DFT results

Formula & Symmetry & System & Method & Result & observed \\
\hline
tetragonal ordered InAs$_{0.75}$Sb$_{0.25}$ & I$\bar{4}$2m, #121 & - & GGA-PBEsol & elastic stiffness coefficient c$_{44}$ 32.73 GPa; Poisson's ratio (Voigt–Reuss–Hill average) 0.295; empirically predicted hardness H$_V$ 3.718 GPa; isotropic aggregate V$_P$ 3.883 km/s; polycrystalline transverse sound velocity 2.093 km/s; Debye characteristic temperature from elastic data 224.5 K & - \\
graphite (carbon) & P6$_3$/mmc, #194 & 2 GPa & rev-vdW-DF2 & elastic stiffness coefficient c$_{44}$ 7.99 GPa; Poisson's ratio (Voigt–Reuss–Hill average) 0.212 & C (P63/mmc) at ambient pressure: C44 4.95 GPa (single crystal, 300 K); C (graphite, P63/mmc) at ambient pressure: Poisson's ratio 0.31 (polycrystal, 298 K, isotropic graphite, extrapolated to zero porosity) \\
TiNiSb & F-43m & - & GGA-PBEsol & elastic stiffness coefficient c$_{44}$ 62.92 GPa; Poisson's ratio (Voigt–Reuss–Hill average) 0.302; isotropic aggregate V$_P$ 5.481 km/s; polycrystalline transverse sound velocity 2.920 km/s; Debye characteristic temperature from elastic data 378.6 K & - \\
cubic Pd$_3$Sc & Pm$\bar{3}$m, #221 & in the unit cell of YPd$_3$ & DFT-LDA & elastic stiffness coefficient c$_{44}$ 71.87 GPa; Poisson's ratio (Voigt–Reuss–Hill average) 0.300; isotropic aggregate V$_P$ 4.539 km/s; polycrystalline transverse sound velocity 2.428 km/s; Debye characteristic temperature from elastic data 319.2 K & - \\
tetragonal Ga$_2$Ge & I4/mcm, #140 & - & MACE-MPA-0 (machine-learned potential) & elastic stiffness coefficient c$_{44}$ 8.32 GPa; Poisson's ratio (Voigt–Reuss–Hill average) 0.440; isotropic aggregate V$_P$ 3.254 km/s; polycrystalline transverse sound velocity 1.064 km/s; Debye characteristic temperature from elastic data 133.0 K & - \\
rock-salt rubidium iodide & Fm$\bar{3}$m, #225 & 2 GPa & DFT-LDA & elastic stiffness coefficient c$_{44}$ 1.31 GPa; Poisson's ratio (Voigt–Reuss–Hill average) 0.365 & RbI (Fm-3m): C44 2.78 GPa (on a single crystal); RbI (Fm-3m) at ambient pressure: Poisson's ratio 0.303 (isotropic average of measured elastic constants) \\
cubic Ir$_3$Si & Pm$\bar{3}$m, #221 & - & GGA-PBEsol & elastic stiffness coefficient c$_{44}$ 187.6 GPa; orientationally averaged unscreened plasma frequency 5.161 eV; ρ × λ (directional average) 8.386 10⁻¹⁶ Ω m²; Poisson's ratio (Voigt–Reuss–Hill average) 0.302; isotropic aggregate V$_P$ 5.370 km/s; polycrystalline transverse sound velocity 2.860 km/s & - \\
rhombohedral InYN$_2$ & R$\bar{3}$m, #166 & - & PET-OMat-S+D3(BJ) (machine-learned potential) & elastic stiffness coefficient c$_{44}$ 91.60 GPa; Poisson's ratio (Voigt–Reuss–Hill average) 0.250; isotropic aggregate V$_P$ 6.427 km/s; polycrystalline transverse sound velocity 3.710 km/s; Debye characteristic temperature from elastic data 514.5 K & - \\